DFT results

V2Cd2O7 (C2/m, no. 12) by HSE06 => ρ_calc 4.672 g/cm^3, mean NN distance 1.792 Å, a-axis lattice constant 7.099 Å, b-axis lattice constant 9.075 Å, lattice constant c 4.984 Å, β (conventional cell) 103.8 deg; vs experiment: a = 7.088, b = 9.091, c = 4.963 Å (on the paper's own axes)
MnFe11Pt4Pd2Ni2 (I4mm) by r²SCAN => mean density of states in a window of roughly ±0.4 eV centred on E_F 0.632 states/eV per atom, degree of spin polarisation around E_F -56.73 %, maximum atom-resolved spin moment 3.688 μ_B